vdW-DF run on beta-Si3N4 in P63/m, No. 176, (0001) surface, 4.4 Å slab finished: calculated band gap = 1.21 eV [expt.: bulk Si3N4 (amorphous): band gap 5.0 eV (stoichiometric)]
PBE0@PBE run on BN in F-43m, No. 216 finished: calculated band gap = 6.50 eV [expt.: band gap 6.5 eV (cubic, 300 K)]
GGA-PBE run on In2Al5 in R-3m, No. 166 finished: calculated band gap = 0.00 eV
GGA-PBEsol run on TiSiGe in C2/m, No. 12 finished: calculated band gap = 0.00 eV
GW (G0W0@PBE) run on ZrO2 in P42/nmc finished: calculated band gap = 5.57 eV [expt.: band gap 5.8 eV (tetragonal)]
HSE03 run on TiO2-II in Pbcn, (100) surface, 6.9 Å film finished: calculated band gap = 3.72 eV [expt.: TiO2 (Pbcn): optical gap 3.18 eV (nanostructure, roughly, taken as an indirect gap, at an unstated temperature, by EELS and diffuse reflectance, on a nanocrystalline powder)]
r²SCAN run on GeSi2 in P-1, No. 2 finished: calculated band gap = 0.73 eV
WC run on HfSi in P63/mmc, No. 194, (10-10) surface, 6.5 Å slab finished: calculated band gap = 0.00 eV
HSE06 run on rhombohedral Al4C3, (11-20) surface, 6.7 Å slab finished: calculated band gap = 2.24 eV [expt.: bulk Al4C3 (R-3m): band gap 3.0 eV (approximate value)]
HSE06@PBE run on Al2O3 in R3m, No. 160, (11-20) surface, 4.5 Å slab finished: calculated band gap = 4.67 eV [expt.: bulk Al2O3 (phase not stated): band gap 8.8 eV (approximate)]
HSE06@PBE run on SnSiO4 in I41/amd, (110) surface, 7.0 Å film finished: calculated band gap = 3.34 eV
WC run on β-GaAlO3 in C2/m finished: calculated band gap = 2.79 eV [expt.: GaAlO3 (alloy, R-3c): band gap 6.45 eV (film, XPS energy-loss onset)]
HSE06@PBE run on B2NP in P3m1, No. 156, (11-20) surface, 7.2 Å slab finished: calculated band gap = 1.88 eV
PBE0 run on Ti4PdPt3Si4 in P-43m, No. 215 finished: calculated band gap = 2.25 eV
HSE06 run on LiSr3SbO6 in R-3c, No. 167 finished: calculated band gap = 5.06 eV
r²SCAN run on BaPb3 in Pm-3m, No. 221 finished: calculated band gap = 0.00 eV [expt.: BaPb3 (R-3m): band gap 0 eV (a metal, no gap)]
r²SCAN run on ordered Hf0.5Zr0.5O2, atomically thin sheet finished: calculated band gap = 5.08 eV
HSE06@PBE run on MgO in F-43m, (110) surface, 6.4 Å film finished: calculated band gap = 4.56 eV [expt.: bulk MgO (Fm-3m): band gap 7.8 eV (direct)]
GGA-PBE run on Ba2SrCa15 in C2/m finished: calculated band gap = 0.00 eV
GGA-PBE run on hexagonal-diamond Ge in P63/mmc, (10-10) surface, 10.4 Å film, hydrogen-capped finished: calculated band gap = 0.71 eV
rev-vdW-DF2 run on bcc Nb, (0 0 1) surface, 6.6 Å slab finished: calculated band gap = 0.00 eV [expt.: bulk Nb (Im-3m): band gap 0 eV (a metal, no gap)]
r²SCAN run on moganite (SiO2) in C2/c, No. 15, (0 0 1) surface, 10.3 Å slab finished: calculated band gap = 2.59 eV [expt.: SiO2 (P3221): optical gap 8.5 eV (the onset of absorption, not the exciton's peak, at 80 K, by optical absorption, on a single crystal)]
LDA run on ordered AlP0.5As0.5 in Pmn21, No. 31, (1 0 0) surface, 7.9 Å slab finished: calculated band gap = 1.17 eV
HSEsol run on δ-ZnCl2 finished: calculated band gap = 5.49 eV